Q: What does r2SCAN meta-GGA give for Nb6O in P-1?
A: The volume per atom is 16 Å³ per atom.

Q: What does r2SCAN+D4 give for LaAlN2 in I-42d?
A: The volume per atom is 14 Å³ per atom.

Q: What does r2SCAN meta-GGA give for InGaTeO6 in P321?
A: The volume per atom is 11 Å³ per atom.

Task: estimate the r2SCAN+rVV10 result for LiCuTe in F-43m.
Answer: volume per atom 20 Å³ per atom

Task: estimate the r2SCAN+U result for LiY7Ni7CrF40 in P1.
Answer: volume per atom 14 Å³ per atom

Task: estimate the HSE06+D3 result for ordered AlAs0.5P0.5 in I-42d.
Answer: volume per atom 21 Å³ per atom

Q: What does r2SCAN meta-GGA give for LaMn2SiN in Cmcm?
A: The volume per atom is 16 Å³ per atom.

Q: What does r2SCAN meta-GGA give for NdTaO4 in P21/c?
A: The volume per atom is 14 Å³ per atom.
Experiment gives NdTaO4 (C2/c) a volume of 13.12 Å³/atom (diffraction).